According to DFT-r2SCAN, C1 Lu2 N2 O2 in P3̄m1, #164 has a mean atomic volume of 13.1 Å^3/atom.

At the DFT-PBEsol level, O4 Sn1 W1 in Pnna, #52 (+0.5% biaxial strain in the (001) plane) shows a mean atomic volume of 13.7 Å^3/atom. When unstrained O4 Sn1 W1 (Pnna) is measured, the volume is 13.65 Å³/atom (diffraction).

At the DFT-r2SCAN level, Ge1 Pd3 in I4/mcm, #140 shows a mean atomic volume of 14.9 Å^3/atom.

At the HSE06+D3 level, O8 W2 Zr1 in P3̄m1, #164 shows a mean atomic volume of 16.8 Å^3/atom. As measured, O8 W2 Zr1 (P213) has a volume of 17.44 Å³/atom (diffraction).

At the SCAN+rVV10 level, Al1 Na3 P2 in Ibam, #72 shows a mean atomic volume of 21.8 Å^3/atom. In experiments on Al1 Na3 P2 (Ibam), the volume is 22.63 Å³/atom (diffraction).

At the DFT-HSE06 level, Au1 Pd2 Sc3 in P4/mmm, #123 shows a mean atomic volume of 18.5 Å^3/atom.

According to AM05, palmierite-type Ba₃V₂O₈ (at 4 GPa) has a mean atomic volume of 15.0 Å^3/atom. In the lab, Ba3V2O8 (R-3m) at ambient pressure shows a volume of 15.88 Å³/atom (diffraction).

According to PET-OMAD-S (machine-learned potential), fluorite-type Al2Cu in Fm-3m has a mean atomic volume of 15.7 Å^3/atom. Measurements on Al2Cu (I4/mcm) find a volume of 14.96 Å³/atom (diffraction).

According to DFT (LDA), Cu2 Sr1 in Fd3̄m, #227 has a mean atomic volume of 17.7 Å^3/atom.

At the SevenNet-l3i5 (machine-learned potential) level, C3 Ge1 Si5 Sn3 in Cm, #8 shows a mean atomic volume of 18.0 Å^3/atom.

At the MACE-MPA-0 (machine-learned potential) level, Ge1 Mg1 Rb2 Te4 in I4̄2m, #121 (-0.8% biaxial strain in the (100) plane) shows a mean atomic volume of 37.4 Å^3/atom.

At the DFT-PBEsol level, Co1 Si1 Sn1 in F4̄3m, #216 shows a mean atomic volume of 15.8 Å^3/atom.

At the DFT-PBEsol level, Al2 In1 P3 in I4̄m2, #119 (at 6 GPa) shows a mean atomic volume of 20.6 Å^3/atom.

At the DFT (LDA) level, I5 In4 Tl1 in Immm, #71 shows a mean atomic volume of 38.1 Å^3/atom.

At the WC level, Ge1 O4 Zr1 in Cmmm, #65 (+3% biaxial strain in the (001) plane) shows a mean atomic volume of 11.6 Å^3/atom. As measured, unstrained Ge1 O4 Zr1 (I41/a) has a volume of 10.41 Å³/atom (diffraction).

At the DFT-r2SCAN level, Au1 Bi2 K4 Rb1 in R3̄m, #166 shows a mean atomic volume of 39.3 Å^3/atom.